First-principles data

At the r2SCAN level, MgHgSe2 (space group P3m1) (remark: without LO-TO splitting) shows a highest optical phonon frequency at Γ of 297 cm^-1. At the PET-OMAD-S (machine-learned potential) level, rhombohedral bismuth indate (space group No. 161) shows a volume per atom of 14 Å³ per atom. In the lab, BiInO3 (Pna21) shows a volume of 13.99 Å³/atom (diffraction). According to BEEF-vdW, tetragonal K2MoOF5 (space group No. 107) has a ΔEf of -2.8 eV per atom. At the HSE06 level, tetragonal cesium zinc fluoride (Cs2ZnF5) (space group No. 123) (-1% biaxial strain in the (001) plane) shows a computed band gap of 0.0 eV. At the PBEsol level, LaHg3Al (space group I4mm) (-0.5% biaxial strain in the (001) plane) shows an electronic density of states near the Fermi level (within about 0.2 eV) of 0.424 states/eV per atom, an energy relative to the unstrained structure of 0.293 meV per atom and a half-trace of the in-plane stress tensor (compression negative) of -0.407 GPa. According to rSCAN, rhombohedral zinc platinum hydride (ZnPtH6) (space group No. 148) (remark: doubtful: it includes the strain energy of another functional's geometry) has a ΔEf of 0.1 eV per atom. According to rVV10, MnGa4 (space group Im-3m) (+1% biaxial strain in the (111) plane) has a computed band gap of 0.0 eV. Measurements on unstrained MnGa4 (Im-3m) find a band gap of 0 eV (a metal, no gap). According to r2SCAN, monoclinic strontium tantalum niobium fluoride (Sr2TaNbF14) (space group No. 6) (+0.75% biaxial strain in the (001) plane) has a lattice parameter a of 4.910 Å, a b-axis lattice constant of 7.270 Å, a c-axis length of 6.678 Å, a ρ_calc of 4.995 g/cc, a nearest-neighbor distance averaged over all atoms of 2.014 Å and a d_min(Ta–first shell) of 1.916 Å. According to PBEsol, trigonal Ti3V3C4Si2 (space group No. 156) has a ΔEf of -0.8 eV per atom. According to PET-MAD-S 1.6 (machine-learned potential), CsCl-type ruthenium monosilicide (space group No. 221) has a volume per atom of 12 Å³ per atom. At the PBEsol level, orthorhombic nickel digermanide (space group No. 58) shows a volume per atom of 15 Å³ per atom. According to vdW-DF3-opt1, orthorhombic intermetallic Y2Ir2Ga (space group No. 71) has a computed band gap of 0.0 eV. According to r2SCAN, ScInN2 (space group P3m1) (-4.5% uniaxial strain along [1-100]) has a volume per atom of 15 Å³ per atom. According to vdW-DF3-opt1, tetragonal SrMo2Si2C (space group No. 123) has an electronic density of states near the Fermi level (within about 0.2 eV) of 0.484 states/eV per atom. At the TM level, trigonal Ge3SSe5 (space group No. 156) shows an electronic density of states near the Fermi level (within about 0.2 eV) of 0.163 states/eV per atom. At the HISS+SOC level, orthorhombic Fr2CuAgTiTe4 (space group No. 21) shows a computed band gap of 1.8 eV.